{"formula": "Pd₂Ba₂TeSeO₁₂", "sg": "C2", "xc": "HSE03", "computed minimum direct band gap [eV]": 3.088, "orientationally averaged effective hole mass (harmonic average) [m_0]": 2.604}
{"formula": "Mn2AgSnTe4", "sg": "I-42m", "xc": "MACE-MPA-0 (machine-learned potential)", "frequency of the lowest Γ-point optical mode (negative values denote imaginary frequencies) [cm-1]": 36.46}
{"formula": "ScInAl₂N₄ (scandium indium aluminum nitride)", "sg": "P3m1", "case": "uniaxially strained by -2% along [0001]", "xc": "PBEsol", "average lateral strain [%]": 0.618}
{"formula": "MnPd₂Ga intermetallic", "sg": "Fm3̄m", "experimental value": "formation enthalpy -218 kJ/mol, or -0.565 eV/atom (L21)", "xc": "MACE-MPA-0 (machine-learned potential)", "formation energy from the elements [eV atom⁻¹]": -0.49}
{"formula": "LuNbO₄ (lutetium niobium oxide)", "sg": "P2/c", "case": "in the BiNbO₄ lattice", "xc": "TPSS", "computed minimum direct band gap [eV]": 3.754}
{"formula": "LaYLu₂O₆ (lanthanum yttrium lutetium oxide)", "sg": "P4/mmm", "xc": "PBEsol", "formation energy from the elements [eV atom⁻¹]": -3.02}
{"formula": "ThSF₂", "sg": "Pmmn", "xc": "PBEsol", "bulk modulus B [GPa]": 126}
{"formula": "Mg₃Zn₃P₄ (magnesium zinc phosphide)", "sg": "P4̄3m", "xc": "r2SCAN", "formation energy from the elements [eV atom⁻¹]": -0.37}
{"formula": "AgPd₅ intermetallic", "sg": "C2/m", "xc": "r2SCAN", "average nearest-neighbor distance at the 12-coordinate Ag site [angstrom]": 2.792}
{"formula": "Sr3SnS", "sg": "Pm-3m", "xc": "PBEsol+SOC", "volume per atom [Å^3/atom]": 34.8}
{"formula": "Mo", "sg": "Im-3m", "case": "-2.4% uniaxial strain along [001]", "experimental value": "unstrained Mo (Im-3m): volume 15.58 Å³/atom (diffraction)", "xc": "r2SCAN+rVV10", "volume per atom [Å^3/atom]": 15.4}
{"formula": "Ni₃Si (nickel silicide)", "sg": "Fm3̄m", "case": "in the Fe₃Si lattice", "xc": "r2SCAN+rVV10", "net spin moment [μB/atom]": 0.00}
{"formula": "Gd₂CuO₄ (gadolinium copper oxide)", "sg": "I4/mmm", "xc": "PBEsol+DMFT", "largest local d moment surviving at long times in the paramagnet [μB]": 0.224, "largest unscreened (instantaneous) d-shell local moment [μB]": 0.788, "quasiparticle mass renormalisation": 1.952}
{"formula": "α-B", "sg": "R-3m", "experimental value": "volume 7.32 Å³/atom (diffraction)", "xc": "PBEsol", "volume per atom [Å^3/atom]": 7.1}
{"formula": "Ag₂CuIn intermetallic", "sg": "P3m1", "case": "under 8 GPa", "xc": "r2SCAN", "relative change in volume ΔV/V0 [%]": -7.003}
{"formula": "Rh₃NiGa₂ intermetallic", "sg": "P3̄m1", "case": "uniaxially strained by -3% along [11̄00]", "xc": "r2SCAN", "average lateral strain [%]": 1.057}
{"formula": "La3Pd4Cu4", "sg": "Immm", "case": "+1.5% uniaxial strain along [100]", "xc": "r2SCAN", "largest La–ligand distance in the first coordination shell [angstrom]": 3.201, "average lateral strain [%]": -0.578}
{"formula": "Ga₄In₃P₆As", "sg": "Cm", "case": "(100) in-plane biaxial strain of -2.25%", "xc": "LDA", "computed E_gap [eV]": 0.83}
{"formula": "Hg₄MgSeTe₄", "sg": "Imm2", "xc": "PET-OMat-S (machine-learned potential)", "formation energy from the elements [eV atom⁻¹]": -0.33}
{"formula": "Cd₂Mg₂TeSe₃", "sg": "Fmm2", "xc": "r2SCAN+D3(BJ)-ATM", "remark": "doubtful: it includes the strain energy of another functional's geometry", "total energy with respect to the C2-ordered phase [meV per atom]": 0.817}
{"formula": "Ni3Fe", "sg": "I4/mmm", "experimental value": "Ni3Fe (Pm-3m): saturation moment per atom 1.183 μB (magnetic induction)", "xc": "r2SCAN", "net spin moment [μB/atom]": 1.27}
{"formula": "C₂H₆Hg", "sg": "P2₁/c", "xc": "PET-MAD-S 1.6+D3(BJ) (machine-learned potential)", "volume per atom [Å^3/atom]": 10.6}
{"formula": "ZrAl₂N (zirconium aluminum nitride)", "sg": "Cmmm", "xc": "HSE03", "remark": "doubtful", "Fermi-surface average of vF [10⁵ m/s]": 6.363}
{"formula": "Al₄Se₄TeS", "sg": "Pmm2", "case": "(100) in-plane biaxial strain of +3%", "xc": "evGW@r2SCAN", "computed minimum direct band gap [eV]": 4.099}